Q: What does HISS+SOC give for a (100) slab of K₂NaNbSe₄ (about 12 Å thick (on the ordered crystal's own axes), with S for the outermost Se)?
A: The calculated direct gap Eg,dir is 2.903 eV.

Task: estimate the HISS result for the (112̄0) facet of K₆AsBi (P6̄m2, no. 187) (5.9 Å film).
Answer: calculated direct gap Eg,dir 0.440 eV

Q: What does r2SCAN give for the (010) facet of InGa₂As₂Sb (Cm, no. 8) (4.2 Å film)?
A: The calculated direct gap Eg,dir is 1.876 eV.

Task: estimate the HISS result for ordered BaCd₀.₅Zn₀.₅OS (P3m1, no. 156).
Answer: calculated direct gap Eg,dir 3.707 eV

Q: What does HISS give for the (101) facet of Ca₃Al₂O₆ (I4/mmm, no. 139) (10.8 Å film)?
A: The calculated direct gap Eg,dir is 5.729 eV.

Q: What does HSE06 give for the (101̄1) facet of SrRu₂O₆ (P3̄1m, no. 162) (6.8 Å film)?
A: The calculated direct gap Eg,dir is 0.610 eV.
As measured, bulk SrRu2O6 (P-31m) has a band gap of 0.4 eV (single crystal, 10 K, Ru L3 RIXS).

Q: What does rVV10 give for a 2D form of ThNI (P4/nmm, no. 129) (1 layer)?
A: The calculated direct gap Eg,dir is 2.744 eV.

Task: estimate the LDA result for the (110) surface of monoclinic AlNbO4 (C2/m) (3.6 Å film).
Answer: calculated direct gap Eg,dir 3.915 eV

Task: estimate the HSEsol result for the (101̄0) facet of MgCd₂Se₃ (P3̄m1, no. 164) (3.4 Å film).
Answer: calculated direct gap Eg,dir 1.650 eV

Task: estimate the HISS result for the (100) facet of Cs₂SnBr₄I₂ (I4/mmm, no. 139) (15.9 Å film).
Answer: calculated direct gap Eg,dir 2.478 eV
In the lab, Cs2SnBr4I2 (alloy, Fm-3m) shows an optical gap of 1.63 eV (film, UV-vis-NIR absorption edge).

Q: What does HISS give for the (010) surface of MgCdZn2Se4 (Cm) (6.2 Å film)?
A: The calculated direct gap Eg,dir is 3.269 eV.

Q: What does GW (G0W0 from r2SCAN) give for Sr₂AlGeAs (P2₁/m, no. 11)?
A: The calculated direct gap Eg,dir is 0.930 eV.

Q: What does PBEsol+D3(BJ) give for InGaAlAs₃ (P3m1, no. 156) (remark: doubtful: the gap is so narrow that the bands may be crossed or inverted)?
A: The calculated direct gap Eg,dir is 0.126 eV.

Q: What does HSE06 give for the (100) facet of Li₃NbO₄ (I4/mmm, no. 139) (10.2 Å film)?
A: The calculated direct gap Eg,dir is 3.041 eV.

Q: What does HSE06 give for the (112̄0) facet of K₂SiH₆ (P3̄m1, no. 164) (10.6 Å film)?
A: The calculated direct gap Eg,dir is 2.478 eV.

Task: estimate the HSE06 result for ZrSnS4 (P21).
Answer: calculated direct gap Eg,dir 1.691 eV

Q: What does HISS give for the (100) facet of Sc₄TiN₄ (I4/m, no. 87) (3.5 Å film) (remark: doubtful)?
A: The calculated direct gap Eg,dir is 0.776 eV.

Task: estimate the HISS result for the (112̄0) facet of ordered Cd₀.₇₅Zn₀.₂₅S (R3m, no. 160) (6.0 Å film).
Answer: calculated direct gap Eg,dir 3.298 eV

Task: estimate the HSE06 result for the (001) facet of Sr₂Pb (Pnma, no. 62) (20.2 Å film) (remark: doubtful: the gap is so narrow that the bands may be crossed or inverted).
Answer: calculated direct gap Eg,dir 0.123 eV

Q: What does PBEsol give for the (010) surface of InAl2Sb3 (Imm2) (13.3 Å film)?
A: The calculated direct gap Eg,dir is 1.117 eV.

Task: estimate the HSE06 result for a (010) film of FrLi2As (about 14 Å thick (on the ordered crystal's own axes)).
Answer: calculated direct gap Eg,dir 1.201 eV

Task: estimate the HSE06 result for the (101̄1) facet of ZrGe₂O₆ (P3̄1m, no. 162) (12.4 Å film).
Answer: calculated direct gap Eg,dir 5.093 eV

Q: What does HSE12 give for the (110) surface of Ba2Sn3O8 (C2/m) (5.7 Å film)?
A: The calculated direct gap Eg,dir is 4.170 eV.

Q: What does HSE06 give for the (010) facet of Ga₃PAs₂ (Cmc2₁, no. 36) (10.2 Å film)?
A: The calculated direct gap Eg,dir is 1.856 eV.